crystal  space group  functional  result  lab value
CaTe  Pm-3m, #221  r2SCAN+rVV10  cell volume per atom 29.6 A^3/atom  CaTe (Fm-3m): volume 31.93 Å³/atom (diffraction)
TeS7Br2  Pnma, #62  r2SCAN+rVV10  mh* (∥ c) 2.9 m0; hole effective mass along the b axis 5.3 m0; hole effective mass along the a axis 6.7 m0  -
Ta2V3Ge  P63/mmc  DFT (r2SCAN)  Vzz at the Ta nucleus -13.0 ×10²¹ V/m²; electric field gradient asymmetry η at the tantalum nucleus 0.00; magnitude of the Ta quadrupole coupling constant 999 MHz; highest Ta NQR frequency 214 MHz; Vzz at the V nucleus 2.12 ×10²¹ V/m²; electric field gradient asymmetry η at the vanadium nucleus 0.27  -
LaNi3Sn2  P-62m, #189  DFT (r2SCAN)  bare plasma frequency ωpl 2.45 eV; rms Fermi velocity ⟨v_F²⟩^(1/2) 2.69 ×10⁵ m/s; resistivity–mean free path product (ρλ) 24.1 ×10⁻¹⁶ Ω m²; minimum unscreened plasma frequency 1.63 eV; largest principal value of ωp 3.56 eV; ρλ along the most favorable axis 12.3 ×10⁻¹⁶ Ω m²  -